SnZn3Se2STe (Cm) was studied in HSE06, where its calculated smallest direct gap equals 2.148 eV.
Within CAM-B3LYP, Ti2HfGeO8 (#47) is found to have a calculated smallest direct gap of 6.068 eV.
Ga6InP7 (#160) (-1% (0001) biaxial strain) was studied in HSE06, where its calculated smallest direct gap equals 2.133 eV, its energy relative to the unstrained cell equals 2.584 meV/atom and its mean in-plane stress, positive in tension equals -1.990 GPa.
Within HSE06, K2AgIrCl6 (P-3m1) (-0.5% uniaxial strain along [1-100]) is found to have a calculated smallest direct gap of 3.585 eV, an energy relative to the unstrained cell of 0.041 meV/atom and a uniaxial stress, positive in tension of -0.088 GPa.
Within r²SCAN, Cd2Si2P3As (#5) is found to have a calculated smallest direct gap of 1.536 eV.
Rb4CsCl5 (#71) was studied in LDA, where its calculated smallest direct gap equals 4.458 eV.
Within HSE06, Sc2BaTe4 (#66) is found to have a calculated smallest direct gap of 2.362 eV.
BaS3 (P-421m) (+1.5% biaxial strain in the (001) plane) was studied in revPBE0, where its calculated smallest direct gap equals 3.276 eV. When BaS3 (P-421m) is measured, the optical gap is 2.6 eV (give or take 0.1, at room temperature, from a Tauc plot of transmittance, on a polycrystalline film).
AuAgK6O2 (#187) was studied in AM05, where its calculated smallest direct gap equals 0.888 eV.
A-type La2O3 was studied in LDA, where its calculated smallest direct gap equals 3.819 eV. Measurements on La2O3 (C-form, Ia-3) find an optical gap of 5.6 eV (film, onset of strong absorption, UV absorption edge).
Within HSE06, NaGeCl3 (#161) (+1.5% (0001) biaxial strain) is found to have a calculated smallest direct gap of 4.965 eV.
phenacite-type Ge3N4 (pressure: 10 GPa) was studied in r²SCANh, where its calculated smallest direct gap equals 4.090 eV.
Within DD-PBE0+SOC, Zn4STe3 (#160) is found to have a calculated smallest direct gap of 1.013 eV.
Within HSEsol, Li2RbCs3P2 (#6) (uniaxially strained by -3% along [100]) is found to have a calculated smallest direct gap of 1.541 eV.
Within HSE06, Hg2CdTeSSe (#4) is found to have a calculated smallest direct gap of 0.701 eV.
Al5InAs3Sb3 (#156) was studied in HSE06, where its calculated smallest direct gap equals 1.040 eV.
Fr2AsOCl4F (I4mm) (-2.4% uniaxial strain along [001]) was studied in MN15-L, where its calculated smallest direct gap equals 2.471 eV.
Within PBEsol, Sn2CdMgP4 (#82) is found to have a calculated smallest direct gap of 0.865 eV.
Within GAM, CuBiSeTe (#166) is found to have a calculated smallest direct gap of 0.207 eV.
KPS (#11) was studied in PBE0, where its calculated smallest direct gap equals 1.948 eV.
Within HSE06, TlMgGaCl6 (P312) (on the lattice of TlMgInCl6) is found to have a calculated smallest direct gap of 4.636 eV.
Within HSE06, InAsS4 (#82) (constrained to the InPS4 lattice) is found to have a calculated smallest direct gap of 3.398 eV.
Within HSE06, PtSrO3 (#74) is found to have a calculated smallest direct gap of 1.400 eV.
ZrSi2C3 (Imm2) (+3% uniaxial strain along [010]) was studied in AM05, where its calculated smallest direct gap equals 0.192 eV.